DFT (PBEsol) predicts that FeCoNi (P3m1) (ε_[0001] = -1.5%, uniaxial) has a lattice constant a of 2.467 Å, a lattice constant c of 6.006 Å, a density of 9.103 g/cm³, a mean distance to the nearest neighbour of 2.449 Å, a shortest distance from Ni to its first shell of neighbours of 2.445 Å and a longest distance from Ni to its first shell of neighbours of 2.467 Å.
PBE+D3(BJ) gives MoSTe (P63mc) a lattice constant a of 3.319 Å, a lattice constant c of 12.77 Å, a density of 6.973 g/cm³ and a mean distance to the nearest neighbour of 2.516 Å.
r²SCAN+D3(BJ) predicts that InGa3Se4 (Cm) (+1.6% (100) biaxial strain) has a lattice constant a of 16.31 Å, a lattice constant b of 3.876 Å, a lattice constant c of 6.729 Å, a density of 5.047 g/cm³, a mean distance to the nearest neighbour of 2.487 Å and a shortest distance from Ga to its first shell of neighbours of 2.454 Å.
DFT (PBE) gives PdCr2RuP4 (P-3m1) (+1.2% (0001) biaxial strain) a lattice constant a of 3.386 Å, a lattice constant c of 11.19 Å, a density of 6.507 g/cm³, a mean distance to the nearest neighbour of 2.368 Å, a shortest distance from P to its first shell of neighbours of 2.317 Å and a longest distance from P to its first shell of neighbours of 2.578 Å.
DFT (PBE) predicts that TiTaCSi (R3m) (at 6 GPa) has a lattice constant a of 3.045 Å, a lattice constant c of 19.78 Å, a density of 8.437 g/cm³, a mean distance to the nearest neighbour of 2.269 Å, a shortest distance from Si to its first shell of neighbours of 2.723 Å and a longest distance from Si to its first shell of neighbours of 3.045 Å.
PBE+D3(BJ) gives Hf2ZrTiS8 (P2/m) (ε_[010] = +3%, uniaxial) a lattice constant a of 8.286 Å, a lattice constant b of 3.668 Å, a lattice constant c of 8.414 Å, a density of 4.900 g/cm³, a mean distance to the nearest neighbour of 2.496 Å and a shortest distance from Zr to its first shell of neighbours of 2.554 Å.
Measurements on KCdSb (P4/nmm) find a = 4.778, c = 8.277 Å (tetragonal, powder XRD). DFT (PBEsol) predicts that KCdSb (P4/nmm) has a lattice constant a of 4.776 Å, a lattice constant c of 8.193 Å, a density of 4.856 g/cm³, a mean distance to the nearest neighbour of 3.146 Å, a shortest distance from Sb to its first shell of neighbours of 2.949 Å and a longest distance from Sb to its first shell of neighbours of 2.949 Å.
In experiments on Ag (Fm-3m), a = 4.08 Å (cubic, 300 K) and the density is 10.5 g/cm³ (pure). DFT (PBE) predicts that Ag (Fm-3m) has a lattice constant a of 4.145 Å, a density of 10.06 g/cm³ and a mean distance to the nearest neighbour of 2.931 Å.
DFT (PBEsol) gives GeAs2S2Te2 (Cm) (at 4 GPa) a lattice constant a of 12.24 Å, a lattice constant b of 5.395 Å, a lattice constant c of 10.82 Å, a density of 5.627 g/cm³, a mean distance to the nearest neighbour of 2.452 Å and a shortest distance from As to its first shell of neighbours of 2.233 Å.
DFT (PBE) predicts that Ge3Si3N8 (Pm) has a lattice constant a of 7.866 Å, a lattice constant b of 3.014 Å, a lattice constant c of 7.896 Å, a density of 4.230 g/cm³, a mean distance to the nearest neighbour of 1.771 Å and a β of the conventional cell of 119.7 °.
Experimentally, BiSeI (Pnma) has a = 8.707, b = 4.22, c = 10.584 Å (on the paper's own axes). Experimentally, unstrained BiSeI (Pnma) has a density of 7.16 g/cm³ (298 K, X-ray). PBE+D3(BJ) gives BiSeI (Pnma) (ε_[010] = +1.6%, uniaxial) a lattice constant a of 8.645 Å, a lattice constant b of 4.276 Å, a lattice constant c of 10.41 Å, a density of 7.163 g/cm³, a mean distance to the nearest neighbour of 2.914 Å and a shortest distance from Bi to its first shell of neighbours of 2.749 Å.
In the lab, unstrained TaGe2 (CrSi2 type, P6222) shows a = 4.948 Å and a density of 11.392 g/cm³ (X-ray density). DFT (r2SCAN) gives CrSi2-type TaGe2 (ε_[0001] = -0.5%, uniaxial) a lattice constant a of 4.977 Å, a lattice constant c of 6.709 Å, a density of 11.29 g/cm³, a mean distance to the nearest neighbour of 2.651 Å, a shortest distance from Ge to its first shell of neighbours of 2.644 Å and a longest distance from Ge to its first shell of neighbours of 2.901 Å.
Experiment gives FePO4 (P3121) a = 5.045, c = 11.2 Å (hexagonal) and a density of 3.02 g/cm³ (α, trigonal). DFT (PBE) gives alpha-FePO4 (P3121) (remark: not the ground state) a lattice constant a of 5.204 Å, a lattice constant c of 11.51 Å, a density of 2.784 g/cm³ and a mean distance to the nearest neighbour of 1.603 Å.
Experiment gives LaNbO4 (monoclinic, C2/c) at ambient pressure a density of 5.906 g/cm³ (powder, X-ray density, XRD unit cell). DFT (PBEsol) predicts that LaNbO4 (P-4m2) (at 6 GPa) has a lattice constant a of 3.568 Å, a lattice constant c of 5.617 Å, a density of 6.870 g/cm³, a mean distance to the nearest neighbour of 2.143 Å and a mean distance from the La site to its 4 nearest neighbours of 2.270 Å.
PBE+U gives Ba4La2Fe6O13 (Fmmm) a lattice constant a of 7.883 Å, a lattice constant b of 8.594 Å and a lattice constant c of 23.45 Å.
DFT (PBEsol) gives AuAg (Pm) a lattice constant a of 4.992 Å, a lattice constant b of 2.851 Å, a lattice constant c of 7.071 Å, a density of 15.09 g/cm³, a mean distance to the nearest neighbour of 2.851 Å and a β of the conventional cell of 90.47 °.